{"compound": "Tl₄PbTe₃", "space_group": "I4/mcm, No. 140", "method": "DFT (r2SCAN)", "total magnetic moment per atom [μB per atom]": 0.00}
{"compound": "Ca3As2", "space_group": "P-4m2", "method": "DD-r2SCANH with spin-orbit coupling", "calculated band gap Eg [eV]": 2.67}
{"compound": "KCrCoP₂", "space_group": "I4̄m2, No. 119", "method": "DFT (r2SCAN)", "calculated band gap Eg [eV]": 0.00}
{"compound": "Hf₅CuGe₃", "space_group": "P6₃/mcm, No. 193", "method": "DFT (r2SCAN)", "crystallographic density Dx [g cm⁻³]": 12.07, "decomposition energy ΔEd (compound minus competing phases) [meV/atom]": 69, "E_coh [eV per atom]": 5.86, "D(EF) [per eV per atom]": 0.60}
{"compound": "Li4NF", "space_group": "I41/a", "method": "DD-RSH-CAM", "calculated bandgap difference (lowest direct − fundamental, DD-RSH-CAM) [eV]": 0.14}
{"compound": "Zr4VGaSb2", "space_group": "I4/mcm", "method": "DFT-PBE", "volume per atom [A^3/atom]": 20.2}
{"compound": "Y2SeCl2", "space_group": "R-3m", "method": "r2SCAN+rVV10", "total magnetic moment per atom [μB per atom]": 0.00}
{"compound": "RbCrCl3", "space_group": "P21/c", "method": "r2SCAN+rVV10", "heat of formation [eV per atom]": -1.83}
{"compound": "Ti₂AgN", "space_group": "P6₃/mmc, No. 194", "method": "DFT (r2SCAN)", "total magnetic moment per atom [μB per atom]": 0.00}
{"compound": "CsNpO₄", "space_group": "P2₁/c, No. 14", "method": "DFT-PBE", "volume per atom [A^3/atom]": 19.8}
{"compound": "Cs2MnSnTe4", "space_group": "Fddd", "method": "DFT-PBE", "maximum atomic magnetic moment μ_max [Bohr magnetons]": 4.20, "saturation magnetization [T]": 0.00, "min(E_non-FM) − EFM [meV per magnetic atom]": -12}
{"compound": "K2WO3S", "space_group": "C2/m", "method": "DFT (r2SCAN)", "heat of formation [eV per atom]": -2.08}
{"compound": "UAsTe", "space_group": "I4/mmm", "method": "DFT (r2SCAN)", "crystallographic density Dx [g cm⁻³]": 9.36, "decomposition energy ΔEd (compound minus competing phases) [meV/atom]": -30, "E_coh [eV per atom]": 4.55, "D(EF) [per eV per atom]": 0.68, "measured": "density 9.836 g/cm³ (UGeTe type, X-ray diffraction)"}
{"compound": "zinc chloride", "space_group": "Fd3̄m, No. 227", "method": "DFT (r2SCAN)", "heat of formation [eV per atom]": -1.34, "measured": "ZnCl2 (tetragonal): formation enthalpy -415.1 kJ/mol, or -1.434 eV/atom (298 K)"}
{"compound": "SnS₂O₇", "space_group": "C2, No. 5", "method": "DFT-PBE", "heat of formation [eV per atom]": -1.24}
{"compound": "spinel CuCr₂Te₄", "method": "r2SCAN+rVV10", "volume per atom [A^3/atom]": 24.7}
{"compound": "GdAuBi", "space_group": "F4̄3m, No. 216", "method": "DFT (r2SCAN)", "crystallographic density Dx [g cm⁻³]": 11.18, "decomposition energy ΔEd (compound minus competing phases) [meV/atom]": 127, "E_coh [eV per atom]": 3.94, "D(EF) [per eV per atom]": 0.65}
{"compound": "Li3EuBe2Ge2", "space_group": "R-3m", "method": "r2SCAN+rVV10", "volume per atom [A^3/atom]": 16.3}
{"compound": "NaSnVO₄", "space_group": "Imma, No. 74", "method": "DFT (r2SCAN)", "total magnetic moment per atom [μB per atom]": 0.00}
{"compound": "PtCrO₄", "space_group": "P2/m, No. 10", "method": "DFT (r2SCAN)", "volume per atom [A^3/atom]": 10.1}
{"compound": "Na₂WTcO₆", "space_group": "P2₁/c, No. 14", "method": "r2SCAN+rVV10", "volume per atom [A^3/atom]": 11.1}
{"compound": "K3Pt5Au", "space_group": "Imma", "method": "DFT (r2SCAN)", "volume per atom [A^3/atom]": 19.8}
{"compound": "Ni₆Ge₂As", "space_group": "P6̄2m, No. 189", "system": "ISPIN = 1", "method": "DFT (r2SCAN)", "modulus of rigidity [GPa]": 40, "modulus of elasticity [GPa]": 111}
{"compound": "Ca₂BeSi₂", "space_group": "Cmcm, No. 63", "method": "DFT (r2SCAN)", "volume per atom [A^3/atom]": 21.0}
{"compound": "EuAuSb", "space_group": "P63/mmc", "method": "DFT-PBE", "total magnetic moment per atom [μB per atom]": 2.33, "measured": "saturation moment per atom 2.273 μB (single crystal, in a saturating field, in the basal plane, Isothermal magnetization at 2 K)"}
{"compound": "Rb2CuTaS4", "space_group": "Fddd", "method": "DFT (r2SCAN)", "crystallographic density Dx [g cm⁻³]": 3.97, "decomposition energy ΔEd (compound minus competing phases) [meV/atom]": 6, "E_coh [eV per atom]": 4.42}
{"compound": "ScBC", "space_group": "Pmmm, No. 47", "method": "DFT (r2SCAN)", "crystallographic density Dx [g cm⁻³]": 4.17, "E_coh [eV per atom]": 6.53, "D(EF) [per eV per atom]": 0.11}
{"compound": "LiCr₂O₄", "space_group": "P2₁/c, No. 14", "method": "PBE+U", "calculated band gap Eg [eV]": 0.00}
{"compound": "NaGa₂H₇", "space_group": "P2₁, No. 4", "method": "DFT (r2SCAN)", "heat of formation [eV per atom]": -0.05}
{"compound": "TlAlCrF₇", "space_group": "Cmcm, No. 63", "method": "r2SCAN+rVV10", "bulk modulus K [GPa]": 55}
{"compound": "TlIrSe₃", "space_group": "Cmcm, No. 63", "method": "r2SCAN+rVV10", "crystallographic density Dx [g cm⁻³]": 8.69, "decomposition energy ΔEd (compound minus competing phases) [meV/atom]": 48, "E_coh [eV per atom]": 3.96, "D(EF) [per eV per atom]": 0.11}
{"compound": "cesium tetraiodogallate", "space_group": "F4̄3m, No. 216", "method": "hybrid DFT (HSE06)", "calculated direct band gap [eV]": 2.93}